Calculated properties

According to r2SCAN+rVV10+SOC, ScOBr (Pmmn) has a cell volume per atom of 20.1 Å³/atom. When it is measured, the volume is 20.36 Å³/atom (293 K, diffraction).

At the BLYP level, orthorhombic ordered Hf₁.₅Ti₀.₅Cu (#38) shows a near-Fermi-level density of states (DOS, window half-width ≈ 0.2 eV) of 0.569 states/eV per atom.